cubic spinel CuRh2O4, +1% biaxial strain in the (001) plane by PBEsol => largest spin moment on one atom 0.211 μB, energy relative to the unstrained cell 0.331 meV/atom, mean in-plane stress, positive in tension 0.666 GPa [expt.: unstrained CuRh2O4 (tetragonally distorted spinel, I41/amd): ordered moment 0.56 μB (powder, for Cu, 4 K, neutron scattering)]
Ge2 Ni1 O7 Sr2 in P21212 by PBE+U => largest spin moment on one atom 1.800 μB